Computed values

| Compound | Space group | Case | Method | Remark | Result | experiment |
|---|---|---|---|---|---|---|
| SnSi4C | Imm2 | -3.6% biaxial strain in the (001) plane, other dimensions held | PBEsol | - | density of states within about 0.2 eV of the Fermi energy 0.232 states/eV per atom; elastic strain energy 36.21 meV/atom; average in-plane stress (tensile positive) -9.484 GPa | - |
| orthorhombic Ir2V3Zr3 | Pmm2, #25 | - | PBEsol | - | density of states within about 0.2 eV of the Fermi energy 0.950 states/eV per atom | - |
| tetragonal AlV3 | P4/mmm, #123 | - | HSEsol | - | density of states within about 0.2 eV of the Fermi energy 0.463 states/eV per atom; avg. Fermi velocity vF 3.283 10⁵ m/s; energy per atom referenced to the P63/mmc structure -80.63 meV/atom | - |
| tetragonal ZnFe2RuC | P4/mmm, #123 | at 5 GPa | r²SCAN | - | density of states within about 0.2 eV of the Fermi energy 0.627 states/eV per atom; spin polarization near EF -49.40 %; largest local magnetic moment (spin contribution) 2.353 Bohr magnetons | - |
| Zr2Ta2C3 | C2/m | +4.5% shear strain between [001] and [010] | r²SCAN | - | density of states within about 0.2 eV of the Fermi energy 0.283 states/eV per atom; elastic strain energy 14.33 meV/atom; shear stress τ 7.425 GPa | - |
| Lu2Mo2C3 | C2/m | +0.75% biaxial strain in the (001) plane | PBEsol | - | density of states within about 0.2 eV of the Fermi energy 0.304 states/eV per atom; elastic strain energy 1.734 meV/atom; average in-plane stress (tensile positive) 2.756 GPa | - |
| La2Ru2PbSi | P4mm | - | HSE12s+SOC | - | density of states within about 0.2 eV of the Fermi energy 0.696 states/eV per atom | - |
| tetragonal In3Gd2Ce | P4/mmm, #123 | - | PBEsol+U+SOC | - | density of states within about 0.2 eV of the Fermi energy 1.409 states/eV per atom; largest local magnetic moment (spin contribution) 7.054 Bohr magnetons; highest atom-resolved orbital moment mL in absolute value 0.401 Bohr magnetons | - |
| Sn2ZrS3Te3 | P3m1 | - | SG4 | - | density of states within about 0.2 eV of the Fermi energy 0.267 states/eV per atom | - |
| Ta5Co4Mo | P4/mmm | - | r2SCAN-L | - | density of states within about 0.2 eV of the Fermi energy 1.125 states/eV per atom | - |
| orthorhombic Ga4Ca2Sr | Immm, #71 | - | PBEsol | - | density of states within about 0.2 eV of the Fermi energy 0.611 states/eV per atom | - |
| rhombohedral TaZrHfSe6 | R3, #146 | - | HSE12s | - | density of states within about 0.2 eV of the Fermi energy 0.341 states/eV per atom | - |
| tetragonal In4SbSe3 | I4/mmm, #139 | -1% biaxial strain in the (001) plane | MS-PBEl | - | density of states within about 0.2 eV of the Fermi energy 0.366 states/eV per atom | - |
| trigonal Cu2UP2 | P-3m1, #164 | - | HSE06 | - | density of states within about 0.2 eV of the Fermi energy 0.126 states/eV per atom; spin polarization near EF 99.26 %; largest local magnetic moment (spin contribution) 1.817 Bohr magnetons | ordered moment 2 μB (for U) |
| hexagonal RhCrAs | P-62m, #189 | spins 120° order | LDA | - | density of states within about 0.2 eV of the Fermi energy 0.857 states/eV per atom; largest local magnetic moment (spin contribution) 2.554 Bohr magnetons | RhCrAs (P-62m): ordered moment 2.21 μB (for Cr, 3.5 K, neutron powder diffraction) |
| Ti2MnRh2CoAl2 | P-4m2 | - | PBEsol | - | density of states within about 0.2 eV of the Fermi energy 0.330 states/eV per atom | - |
| rhombohedral Zn4Nb | R-3m, #166 | - | HSE06 | - | density of states within about 0.2 eV of the Fermi energy 0.438 states/eV per atom | - |
| cubic AlCo | P2_13, #198 | - | LDA | doubtful: the average over energy may be far from the value at the Fermi level itself, and can even change the other way | density of states within about 0.2 eV of the Fermi energy 0.760 states/eV per atom | - |
| MgScAl6 | P4/mmm | -1% biaxial strain in the (001) plane | rev-vdW-DF2 | - | density of states within about 0.2 eV of the Fermi energy 0.392 states/eV per atom; elastic strain energy 1.760 meV/atom; average in-plane stress (tensile positive) -1.710 GPa | - |
| tetragonal SnTi7 | I4/mmm, #139 | - | r2SCAN+SOC | - | density of states within about 0.2 eV of the Fermi energy 0.945 states/eV per atom; largest local magnetic moment (spin contribution) 0.908 Bohr magnetons; highest atom-resolved orbital moment mL in absolute value 0.010 Bohr magnetons | - |
| Sc3Cd2In | P4/mmm | -1.2% biaxial strain in the (100) plane | r²SCAN | - | density of states within about 0.2 eV of the Fermi energy 0.847 states/eV per atom; elastic strain energy 1.357 meV/atom; average in-plane stress (tensile positive) -0.719 GPa | - |
| hexagonal Ag3Rh2Sc3 | P-62m, #189 | - | r²SCAN | - | density of states within about 0.2 eV of the Fermi energy 0.528 states/eV per atom | - |
| monoclinic Cd3Y2Si2 | C2/m, #12 | - | PBEsol | - | density of states within about 0.2 eV of the Fermi energy 0.441 states/eV per atom; isotropic shear modulus μ (Hill approximation) 44.97 GPa; VRH-averaged elastic modulus E 113.8 GPa; ν_VRH 0.266; longitudinal wave velocity of the polycrystalline aggregate 4.640 km/s; transverse wave speed cT in a polycrystalline solid 2.622 km/s | - |
| tetragonal ordered SrPt2Ga1.5Al0.5 | P-4m2, #115 | +2% uniaxial strain along [001] | PBEsol | - | density of states within about 0.2 eV of the Fermi energy 0.452 states/eV per atom; elastic strain energy 1.924 meV/atom; stress along the uniaxial loading direction (positive for tension) 1.650 GPa | - |
| orthorhombic Pd2TaMg | Cmmm, #65 | - | r²SCAN | - | density of states within about 0.2 eV of the Fermi energy 0.622 states/eV per atom | - |
| Fe7Al | Fm-3m | - | PBEsol+SOC | - | density of states within about 0.2 eV of the Fermi energy 1.009 states/eV per atom; largest local magnetic moment (spin contribution) 2.404 Bohr magnetons; highest atom-resolved orbital moment mL in absolute value 0.088 Bohr magnetons | - |
| ZrGa2-type Al2Ti | - | +2.25% biaxial strain in the (100) plane | HSE06 | - | density of states within about 0.2 eV of the Fermi energy 0.304 states/eV per atom; elastic strain energy 11.36 meV/atom; average in-plane stress (tensile positive) 5.006 GPa | - |
| WPtTe4 | P2/m | - | LDA | doubtful: the average over energy may be far from the value at the Fermi level itself, and can even change the other way | density of states within about 0.2 eV of the Fermi energy 0.621 states/eV per atom | - |
| β-ZrSi | - | - | r2SCAN+D3(BJ) | - | density of states within about 0.2 eV of the Fermi energy 0.252 states/eV per atom; avg. Fermi velocity vF 5.167 10⁵ m/s | - |
| trigonal ordered Hf0.25Zr0.75Sb0.5P0.5 | P3m1, #156 | -1.5% biaxial strain in the (10-10) plane, other dimensions held | vdW-DF | - | density of states within about 0.2 eV of the Fermi energy 0.247 states/eV per atom | - |
| AgCu2 | Cmcm | - | AM05 | - | density of states within about 0.2 eV of the Fermi energy 0.312 states/eV per atom | - |
| tetragonal Ga2Pt2La | P4/nmm, #129 | - | SCAN | - | density of states within about 0.2 eV of the Fermi energy 0.681 states/eV per atom | - |